La3CuSnSe7 (space group P6_3, no. 173)
functional: HSE06 hybrid DFT
volume: 26 Å³ per atom

Ba2Rh3Sn5 (space group Ibam, no. 72)
functional: r2SCAN meta-GGA
volume: 24 Å³ per atom

GeTe3 (space group P3m1)
functional: rev-vdW-DF2
calculated band gap: 0.0 eV

CaNi3 (space group R-3m, no. 166)
functional: r2SCAN meta-GGA
volume: 14 Å³ per atom

NiB4 (space group R-3m, no. 166)
functional: r2SCAN meta-GGA
bulk modulus: 258 GPa

LiIn2AsS2 (space group I-4m2)
functional: a photovoltaic cell's simulation (drift-diffusion, with HSE06's gap and AMSET on r2SCAN's bands)
cell efficiency under the laser at 405 nm: 31.8 %
fill factor under the laser at 405 nm: 85 %
short-circuit current per watt under the laser at 405 nm: 325 mA/W
open-circuit voltage under the laser at 405 nm: 1.15 V

Bi3Te2S (space group P-3m1, no. 164)
functional: rev-vdW-DF2
density: 7.83 g/cm³
energy above competing phases: 4 meV/atom
states at Fermi level: 0.04 per eV per atom
expt.: density = 8.13 g/cm³ (sulphotsumoite, calculated from cell, X-ray)

antimony trioxide (space group Fd-3m, no. 227)
functional: r2SCAN+rVV10
volume: 17 Å³ per atom
expt.: volume = 17.17 Å³/atom (diffraction)

SrSc2F8 (space group I-42m), (213) surface
functional: r2SCAN meta-GGA
surface energy: 0.5 J/m²

LiAu3In (space group Cm, no. 8)
functional: r2SCAN meta-GGA
volume: 17 Å³ per atom

Mg6Fe23 (space group Fm-3m)
functional: r2SCAN+DMFT at 600 K with a fixed double counting
magnetic ions' share of the states at the poorer edge of the gap by DMFT, taken as 0 if there is no gap or a wide band sets it: 0.00 %
mean lasting moment of the Fe atoms by DMFT: 1.38 μB

SrZnSn2 (space group Cmcm, no. 63), (001) facet
functional: r2SCAN meta-GGA
work function: 3.8 eV

Ag3Hf2F14 (space group C2/m, no. 12)
functional: r2SCAN meta-GGA
density: 5.50 g/cm³
energy above competing phases: 27 meV/atom
cohesive energy: 4.52 eV/atom

zinc chromite (space group Fd-3m, no. 227)
functional: r2SCAN meta-GGA
density: 5.39 g/cm³
energy above competing phases: -58 meV/atom
cohesive energy: 5.11 eV/atom
expt.: density = 5.3 g/cm³ (cubic, 288 K)

LiSi3P3 (space group Pmc2_1, no. 26)
functional: r2SCAN meta-GGA
density: 2.24 g/cm³
energy above competing phases: 51 meV/atom
cohesive energy: 3.95 eV/atom

K6MgCl8 (space group Fm-3m, no. 225)
functional: r2SCAN meta-GGA
density: 1.90 g/cm³
energy above competing phases: 14 meV/atom
cohesive energy: 3.37 eV/atom

Ni2RhP (space group I-4, no. 82), (101) facet
functional: r2SCAN meta-GGA
surface energy: 1.8 J/m²

ScSbTe (space group P4/nmm, no. 129)
functional: vdW-DF-cx
volume: 25 Å³ per atom

Na2NiSe2 (space group Cmc2_1, no. 36)
functional: the RPA on formation and cohesion (on r2SCAN's orbitals)
cohesive energy by the RPA: 3.10 eV per atom
formation energy by the RPA: -0.90 eV per atom

ruthenium tetraboride (space group Pmmn, no. 59)
functional: r2SCAN meta-GGA
net magnetic moment: 0.0 μB per atom

SnV2O6 (space group C2/m, no. 12)
functional: r2SCAN+U
shear modulus: 109 GPa
Young's modulus: 281 GPa

Ta4BeB3 (space group Amm2, no. 38), (211) facet
functional: r2SCAN meta-GGA
surface energy: 3.5 J/m²

Hf2Ta2C3 (space group C2/m, no. 12), (001) facet
functional: r2SCAN meta-GGA
surface energy: 2.5 J/m²

Sr3SnS4 (space group Pmmm, no. 47), (010) facet
functional: r2SCAN meta-GGA
surface energy: 0.4 J/m²